DFT results

## Bi2RuBa (I4/mmm, No. 139)
SevenNet-l3i5 (machine-learned potential) results
volume: 32.5 Å³ per atom

## AlInO3 (R3m, No. 160), uniaxial [0001] strain of +1.6%
DFT-PBE results
volume: 11.3 Å³ per atom

## Ta3GeO8 (I-42m, No. 121)
MACE-MPA-0 (machine-learned potential) results
volume: 11.6 Å³ per atom

## MoZrS4 (P-6m2, No. 187)
PBE+D3(BJ) results
volume: 19.3 Å³ per atom

## LiLa2RuO6 (P21/c), -0.75% biaxial strain in the (100) plane
DFT-PBE results
remark: not the ground state
volume: 12.5 Å³ per atom
expt.: unstrained LiLa2RuO6 (P21/c): volume 12.20 Å³/atom (diffraction)

## MoWO6 (Pmma, No. 51), ε_biax = +2% in the (100) plane
PET-OMat-S (machine-learned potential) results
volume: 14.8 Å³ per atom

## Zr3HfO8 (Amm2, No. 38), ε_biax = -0.5% in the (001) plane
DFT-PBE results
volume: 11.4 Å³ per atom

## Al3AsSb2 (I-4m2, No. 119)
DFT (LDA) results
volume: 26.6 Å³ per atom